- KHI2 (I4/mcm): PBEsol highest Γ-point phonon frequency of the simulation cell 895.8 1/cm
- V6IrNi (Pm-3): MACE-MPA-0 (machine-learned potential) ΔH_f -0.32 eV/atom
- Sc6As2PS3 (C2/m, no. 12): PBEsol computed VBM–CBM gap 0.00 eV
- HfTi3 (P4/mmm): optB88-vdW ΔH_f 0.09 eV/atom
- MgZnPt2O6 (R3, no. 146): MACE-MPA-0+D3(BJ) (machine-learned potential) ΔH_f -1.26 eV/atom
- MgTiIrGa (F-43m, no. 216): HSE06 computed VBM–CBM gap 1.69 eV
- AuAlS2 (Ibam, no. 72): r2SCAN+D3(BJ) density ρ 5.634 g/cm^3, average nearest-neighbor distance 2.289 Å, a 6.343 Å, b lattice parameter 8.953 Å, c 5.980 Å, minimum pair distance r_min around Au sites 2.335 Å
- GaInAsSb (P3m1, no. 156): PET-MAD-S 1.6 (machine-learned potential) cell volume per atom 28.7 Å^3/atom
- SrAg2Se2 (P-3m1, no. 164): r²SCAN average electron effective mass 0.14 m0
- Mo2Zn2C (P6_3/mmc, no. 194): r²SCAN ΔH_f 0.08 eV/atom
- NbCu3 (P4/mmm): SG4 ΔH_f 0.06 eV/atom
- Hg4TeSe3 (P-43m, no. 215): Stillinger-Weber (force field) polycrystalline shear modulus in the Voigt-Reuss-Hill approximation 17.40 GPa, E_VRH 46.68 GPa, highest Γ-point phonon frequency of the simulation cell 210.7 1/cm, energy of mixing ΔE_mix (reference states: HgTe and HgSe, both in space group F-43m) 6.603 meV per atom, ν_VRH 0.341, v_L (polycrystal) 2.965 km s⁻¹
- Ga8P7As (R3m): HSE06 computed E_g (direct) 2.180 eV
- tetragonal tungstia (P4/ncc, no. 130), [110] axis strained uniaxially by -3%: PET-OMAD-S (machine-learned potential) (remark: without LO-TO splitting) maximum zone-center phonon frequency (no LO-TO splitting) 1057 1/cm
- CuS (copper(II) sulphide) (Pmmn, no. 59): rVV10 (remark: without LO-TO splitting) maximum zone-center phonon frequency (no LO-TO splitting) 275 1/cm; vs experiment: CuS (P63/mmc): highest zone-centre phonon = 475 cm⁻¹ (film, Raman spectroscopy)
- Y2O2Te (yttrium oxytelluride) (I4/mmm, no. 139), [100] axis strained uniaxially by -0.8%: SevenNet-l3i5 (machine-learned potential) cell volume per atom 19.6 Å^3/atom
- TaNb3CN (Imm2): PET-OMAD-S (machine-learned potential) ΔH_f -0.75 eV/atom
- HfMoN (P4/nmm): WC D(E) averaged from about 0.2 eV below to about 0.2 eV above E_F 0.403 states/eV per atom
- MgBeGe2P4 (I-4, no. 82): vdW-DF3-opt2 cell volume per atom 19.7 Å^3/atom
- AlHfPtPd (F-43m, no. 216): RPA@r2SCAN ΔH_f -0.96 eV/atom
- Ti6SeO5 (P-62m), -2% biaxial strain in the (10-10) plane: r²SCAN a 5.112 Å, c 5.720 Å, density ρ 5.825 g/cm^3, average nearest-neighbor distance 2.161 Å, shortest O–neighbor distance in the first coordination shell 2.118 Å, d_max from O to its first coordination shell 2.302 Å
- In2AlN3 (P3m1, no. 156), [0001] axis strained uniaxially by -0.5%: AM05 cell volume per atom 13.7 Å^3/atom
- MgSnAs2 (Pna2_1, no. 33): LDA average electron effective mass 0.06 m0
- Na5InO4 (C2/m, no. 12): MACE-MPA-0 (machine-learned potential) Debye temperature (elastic) 360.1 K
- CoCuPt8 (Cmmm, no. 65): PBEsol bulk modulus 264 GPa
- ScAl2N3 (Imm2, no. 44): r²SCAN cell volume per atom 11.7 Å^3/atom
- Cd5HgZn2S8 (P3m1, no. 156): AM05 average electron effective mass 0.12 m0
- TiPdB (P-3m1, no. 164): r²SCAN e-ph resistivity at 300 K (I ∥ ab) 5.493 μΩ·cm, c-axis ρ_e-ph at 300 K 57.66 μΩ·cm, electron-phonon coupling constant λ 0.200, electron mean free path at 300 K 14.51 nm
- Mo2CrS2Se4 (P3m1, no. 156), (0001)-plane biaxial strain: -2%: HSEsol (remark: not the ground state; doubtful: the gap is so narrow that the bands may be crossed or inverted) computed E_g (direct) 0.064 eV
- LaPtAu2 (I4/mmm): mBEEF cell volume per atom 20.1 Å^3/atom
- La2Rh (R-3m, no. 166): PBEsol (remark: doubtful: it relaxed to a cell whose proportions differ from the given one's by over 8%; without LO-TO splitting) maximum zone-center phonon frequency (no LO-TO splitting) 134 1/cm
- Y4FeRuNi2 (I4/mmm, no. 139): PET-OMat-S (machine-learned potential) ΔH_f -0.22 eV/atom